Computed values

Compound; Space group; System; lab value; Theory; Remark; Result
TaW3; Ama2; -; -; PET-MAD-S 1.6 (machine-learned potential); -; bulk modulus 227 GPa
tetragonal perovskite barium titanium oxide; -; -; volume = 12.81 Å³/atom (298 K, diffraction); DFT-PBEsol; -; volume 13 Å³ per atom
Sr₂IrVO₆; I4/m, No. 87; (110) biaxial strain, ε = +2%; -; PET-OMAD-S+D3(BJ) (machine-learned potential); -; "energy relative to the unstrained cell 10.11 meV/atom; mean in-plane stress, positive in tension 7.024 GPa"
CaMg2Al2; Cm; -; -; DFT-PBE; -; formation energy -0.1 eV per atom
ordered Na₀.₅Li₀.₅GeTaO₅; C2, No. 5; external pressure of 4 GPa; -; DFT (LDA); -; volume 11 Å³ per atom
TaVO₅; P2₁/m, No. 11; -; -; DFT-PBEsol; -; formation energy -2.6 eV per atom
InGa₂Al₃P₆; Cm, No. 8; constrained to the InGa₂Al₃As₆ lattice; -; DFT-PBEsol; -; calculated smallest direct gap 1.170 eV
anatase HfO2; I41/amd; -; -; DFT-PBEsol; doubtful: it includes the strain energy of another functional's geometry; energy relative to the fluorite structure -31.53 meV/atom
Rb3CsCl3I; Pm-3m; +1% uniaxial strain along [110]; -; DFT-PBE; -; "density 2.952 g/cm³; mean distance to the nearest neighbour 3.517 Å; shortest distance from Cl to its first shell of neighbours 3.517 Å; longest distance from Cl to its first shell of neighbours 3.528 Å; mean transverse strain -0.320 %"
LaTi₂TaO₈; I-4m2, No. 119; -; -; SevenNet-l3i5 (machine-learned potential); -; "elastic constant C44 4.89 GPa; Poisson's ratio (Hill average) 0.415; longitudinal speed of sound in a polycrystal 5.851 km/s; transverse speed of sound in a polycrystal 2.232 km/s; elastic Debye temperature 317.4 K"
hexagonal perovskite rubidium nickel trichloride; -; uniaxially strained by +2% along [0001]; unstrained RbNiCl3 (P63/mmc): ordered moment = 1.6 μB (for Ni, extrapolated to 0 K); DFT-PBE; -; "largest spin moment on one atom 1.490 μB; energy relative to the unstrained cell 1.238 meV/atom; uniaxial stress, positive in tension 0.940 GPa"
ZnCd2WN4; Pc; +0.75% biaxial strain in the (001) plane; -; DFT-r2SCAN; -; volume 14 Å³ per atom
MgCd3S2Se2; Cm; -; -; WC; -; calculated smallest direct gap 0.958 eV
Fe₂Co₄InSb; R-3m, No. 166; [11-20], [1-100] shear strain component = +2.25%; -; DFT-PBE; -; "mean distance to the nearest neighbour 2.551 Å; shortest distance from Fe to its first shell of neighbours 2.532 Å; longest distance from Fe to its first shell of neighbours 3.054 Å"
Ca₂LaNbO₆; Pmm2, No. 25; -; -; DFT (LDA); -; mean electron effective mass 0.63 electron masses
AlGa₂P₃; P3m1, No. 156; constrained to the AlGa₂As₃ lattice; -; DFT-r2SCAN; -; "mean distance to the nearest neighbour 2.454 Å; mean distance from the P site to its 4 nearest neighbours 2.456 Å"
ordered Hf₀.₅Zr₀.₅V₂N₃; C2/m, No. 12; -; -; PET-OMat-S (machine-learned potential); -; formation energy -1.2 eV per atom
ordered ScIn₀.₅Ga₀.₅O₃; Cm, No. 8; uniaxially strained by -1.5% along [010]; -; MACE-MPA-0 (machine-learned potential); -; "energy relative to the unstrained cell 1.208 meV/atom; uniaxial stress, positive in tension -2.105 GPa"
rutile titanium(IV) oxide; -; (001) biaxial strain, ε = -2%; -; Buckingham (force field); -; "energy relative to the unstrained cell 12.00 meV/atom; mean in-plane stress, positive in tension -9.776 GPa"
WTiSe₄; -; ultrathin sheet; -; DFT-PBE; -; "mean distance to the nearest neighbour 2.552 Å; height between the outermost atoms 3.361 Å; lattice constant a 3.374 Å; lattice constant b 5.940 Å; mean distance from the Ti site to its 6 nearest neighbours 2.579 Å"
B2 CoGa; Pm-3m, No. 221; -; volume = 11.98 Å³/atom (diffraction); DFT-r2SCAN; -; volume 12 Å³ per atom
cadmium dibromide; -; ultrathin sheet, constrained to the HgBr₂ lattice; -; HSE06@PBE; -; calculated smallest direct gap 4.288 eV
Mg₃H₄O₅; P-3m1, No. 164; uniaxially strained by -2% along [1-100]; -; rev-vdW-DF2; -; volume 8 Å³ per atom
Ga2AlPAs2; P3m1; -1% biaxial strain in the (0001) plane; -; HSE06@PBE; -; calculated smallest direct gap 1.649 eV
TaMo₃S₈; P-6m2, No. 187; (0001) biaxial strain, ε = -1.5%; -; DFT (LDA); -; density of states within about 0.4 eV of the Fermi level 0.177 states/eV per atom
HfTa₂NbC₄; Cmmm, No. 65; uniaxial ε_[100] = +3%, ε⊥ = 0; -; DFT (LDA); -; density of states within about 0.2 eV of the Fermi level 0.316 states/eV per atom
zinc-blende AlP; F-43m; -1.2% biaxial strain in the (110) plane; -; DFT-PBE; -; volume 21 Å³ per atom
ordered MnGa₀.₅Al₀.₅Ge; P4mm, No. 99; (110) biaxial strain, ε = -1.6%; -; DFT-PBEsol; -; net magnetic moment 0.5 μB per atom
wurtzite cadmium(II) telluride; P6₃mc, No. 186; -; "CdTe (cubic, F-43m): Debye temperature = 160 K; CdTe (zincblende, F-43m): Poisson's ratio = 0.41, longitudinal speed of sound = 3.4 km/s (300 K), transverse speed of sound = 1.7 km/s (300 K)"; PBEsol+D3; -; "elastic constant C33 74.25 GPa; elastic constant C44 11.26 GPa; Poisson's ratio (Hill average) 0.368; longitudinal speed of sound in a polycrystal 3.242 km/s; transverse speed of sound in a polycrystal 1.480 km/s; elastic Debye temperature 155.2 K"
WMoS4; -; sheet, +2% biaxial strain in its plane; -; DFT (LDA); -; ionization potential 5.9 eV
HfNb₃S₈; I-42m, No. 121; -; -; DFT-r2SCAN; doubtful: it includes the strain energy of another functional's geometry; formation energy -1.0 eV per atom
AgSbTi₂O₆; R3, No. 146; (0001) biaxial strain, ε = -0.75%; -; LDA+U; doubtful: it relaxed to a cell whose proportions differ from the given one's by over 8%; calculated smallest direct gap 2.160 eV